crystal; space group; case; experiment; theory; remark; result
PoO2; #225; (001)-plane biaxial strain: +3%; unstrained PoO2 (Fm-3m): volume 15.33 Å³/atom (diffraction); LDA+SOC; -; volume 13.9 Å³/atom
ordered AgHgPSe1.5S2.5; #1; -; -; DFT-PBEsol; -; energy of formation -0.20 eV/atom
ScNi4Ga; #65; -; -; optB88-vdW; -; volume 13.4 Å³/atom
SrMgO2; #152; -; -; SevenNet-0 (machine-learned potential); -; volume 15.8 Å³/atom
ordered In0.25Ga0.5Al0.25As; #111; -; -; DD-RSH-CAM; -; theoretical band gap 1.34 eV
Rb2VCl3F; #71; -; -; DFT-PBEsol; not the ground state; volume 24.2 Å³/atom
ordered AlAs0.5Sb0.5; #160; -; -; DFT-PBEsol; -; bulk modulus 61 GPa
SrCaO2; Pnma; -; -; DFT-HSE06; -; theoretical smallest direct gap 4.577 eV
Li2PdH4; #139; -; -; mBJ; -; mean electron mass 0.43 m_e
SrMg7O8; #156; -; -; DFT-r2SCAN; -; "density 3.114 g/cm³; mean distance to the nearest neighbour 1.991 Å; lattice constant a 6.751 Å; lattice constant c 5.213 Å; mean distance from the Sr site to its 4 nearest neighbours 2.311 Å"
WRu2Si; #123; -; -; DFT (LDA); -; lowest optical phonon at the zone centre (negative if imaginary) 140.2 cm⁻¹
TaSb2; P4/nmm; -; -; DFT-PBEsol; -; "density of states within about 0.2 eV of the Fermi level 0.566 states/eV per atom; Drude plasma energy (mean over directions) 3.708 eV; Drude plasma energy (in the basal plane) 4.141 eV; Drude plasma energy (along c) 2.636 eV; resistivity times mean free path, ρλ (mean over directions) 17.63 10⁻¹⁶ Ω m²; resistivity times mean free path, ρλ (in the basal plane) 15.00 10⁻¹⁶ Ω m²"
MgAlGaSnAs4; #82; at p = 4 GPa; -; DFT-r2SCAN; -; volume 23.7 Å³/atom
Ba2Au; Amm2; -; -; MS-B86bl; -; energy of formation -0.47 eV/atom
PdNi2Ga; #123; -; -; DFT-PBEsol; -; "elastic constant C12 174.2 GPa; elastic constant C13 166.6 GPa; elastic constant C33 254.1 GPa; elastic constant C44 111.9 GPa; largest spin moment on one atom 0.344 μB; Poisson's ratio (Hill average) 0.330"
SrZnSbH; P3m1; -; -; DD-r²SCANH; -; theoretical band gap 1.91 eV
Ga3GeCN3; #6; at p = 1.5 GPa; -; PBEsol+D3; -; theoretical smallest direct gap 2.151 eV
Rb3LaBr6; #148; -; -; DFT-r2SCAN; doubtful; hole mass (harmonic mean over directions) 5.744 m_e
ordered Ta0.5Nb0.5Co2Al3; #139; (100)-plane biaxial strain: -1%; -; DFT-r2SCAN; -; "density of states within about 0.4 eV of the Fermi level 0.479 states/eV per atom; energy relative to the unstrained cell 2.746 meV/atom; mean in-plane stress, positive in tension -3.399 GPa"
La8Se11S; Pm; -; -; DFT-PBEsol; -; "hole mass (harmonic mean over directions) 0.480 m_e; shear modulus (Hill average) 32.68 GPa; Young's modulus (Hill average) 84.41 GPa; highest zone-centre vibration of the computed cell 245.2 cm⁻¹; energy of mixing from La2S3 and La2Se3 in the Pnma structure 1.912 meV/atom; Poisson's ratio (Hill average) 0.291"
RbCdP; #187; -; -; DFT (LDA); -; mean electron mass 0.06 m_e
NaBaLaBr6; #143; -; -; DFT-r2SCAN; -; energy of formation -2.39 eV/atom
Ba2SrIn2AsP3; #8; -; -; DFT-r2SCAN; -; volume 28.9 Å³/atom
TiTa2N; #129; -; -; PET-OMAD-S (machine-learned potential); -; bulk modulus 198 GPa